First-principles data

crystal & space group & method & result & lab value \\
\hline
spessartine garnet Mn$_3$Al$_2$Si$_3$O$_{12}$ & - & PBE+U & lattice parameter a 11.763 Å & a = 11.621 Å (garnet, 298 K, X-ray diffraction) \\
spinel-type potassium cadmium cyanide & - & rev-vdW-DF2 & lattice parameter a 12.840 Å & a = 12.84 Å (spinel) \\
stannic fluoride & I4/mmm & PBE0 & lattice parameter a 4.092 Å; cell length c 8.367 Å & a = 4.048, c = 7.93 Å (SnF4 type) \\
La10OSe14 & I41/acd & rev-vdW-DF2 & lattice parameter a 15.892 Å; cell length c 21.009 Å & a = 15.888, c = 21.014 Å (153 K, diffraction) \\
VCl3 & R-3 & vdW-DF3-opt2 & lattice parameter a 5.920 Å; cell length c 17.114 Å & a = 6.02, c = 17.38 Å (DO5) \\
orthorhombic strontium bismuth niobium oxide & - & r2SCAN & lattice parameter a 24.981 Å; unit-cell parameter b 5.573 Å; cell length c 5.591 Å & a = 25, b = 5.506, c = 5.506 Å (diffraction, on the paper's own axes) \\
α-samarium metal & R$\bar{3}$m & revPBE+D3 & lattice parameter a 3.589 Å; cell length c 25.857 Å & a = 3.629, c = 26.2 Å (rhombohedral) \\
RbTbSe$_2$ & R$\bar{3}$m & revTPSS & lattice parameter a 4.222 Å; cell length c 23.934 Å & a = 4.22, c = 23.631 Å (153 K, diffraction) \\
orthorhombic perovskite NaOsO$_3$ & - & PBE+D3 & lattice parameter a 5.388 Å; unit-cell parameter b 7.577 Å; cell length c 5.328 Å & a = 5.338, b = 5.383, c = 7.582 Å (orthorhombic perovskite, single crystal, Pbnm setting, single-crystal XRD, on the paper's own axes) \\
Tl$_2$CdSnSe$_4$ & I$\bar{4}$2m & optB86b-vdW & lattice parameter a 8.050 Å; cell length c 6.912 Å & a = 8.049, c = 6.857 Å (polycrystal, powder X-ray diffraction) \\
L12 NbRh$_3$ & - & PBE0 & lattice parameter a 3.847 Å & a = 3.857 Å (diffraction) \\
Ba2ZrS4 & I4/mmm & MS2 & lattice parameter a 4.976 Å; cell length c 15.750 Å & a = 4.854, c = 15.911 Å (single crystal, 100 K, single-crystal X-ray diffraction) \\
chalcopyrite ZnGeP2 & I-42d & PBEsol & lattice parameter a 5.425 Å; cell length c 10.707 Å & a = 5.465, c = 10.771 Å (chalcopyrite, 298 K) \\
barium boride & Pm$\bar{3}$m & optB88-vdW & lattice parameter a 4.265 Å & a = 4.28 Å (CaB6 type, X-ray diffraction) \\
BiTeI & P3m1 & r²SCAN0 & lattice parameter a 4.369 Å; cell length c 7.237 Å & a = 4.31, c = 6.83 Å (CdI2 type (C6)) \\
tetragonal dimanganese antimonide & - & HSE06 & lattice parameter a 4.313 Å; cell length c 6.548 Å & a = 4.09, c = 6.57 Å (C38 type) \\
alpha-trilithium nitride & - & rev-vdW-DF2 & lattice parameter a 3.623 Å; cell length c 3.859 Å & a = 3.658, c = 3.882 Å (hexagonal) \\
hexagonal CrH & P63/mmc & LDA & lattice parameter a 2.624 Å; cell length c 4.264 Å & a = 2.719, c = 4.433 Å (powder, 8 K, neutron diffraction) \\
erbium aluminium garnet & Ia$\bar{3}$d & revPBE & lattice parameter a 12.123 Å & a = 11.98 Å (garnet) \\
YbIn3 & Pm-3m & HSE06+D3 & lattice parameter a 4.542 Å & a = 4.616 Å (ordered Cu3Au type) \\
B2 YMg & Pm$\bar{3}$m & r²SCANh & lattice parameter a 3.820 Å & a = 3.789 Å (diffraction) \\
K$_2$AgIn$_3$Se$_6$ & C2/c & SCAN & lattice parameter a 11.744 Å; unit-cell parameter b 11.726 Å; cell length c 21.345 Å; ∠(a, c) 98.17 deg & - \\
C15 ScIr2 & Fd-3m & r2SCAN & lattice parameter a 7.358 Å & a = 7.347 Å (C15) \\
Sc$_5$Ge$_3$ & P6$_3$/mcm & vdW-DF2 & lattice parameter a 8.075 Å; cell length c 6.026 Å & a = 7.94, c = 5.88 Å (hexagonal) \\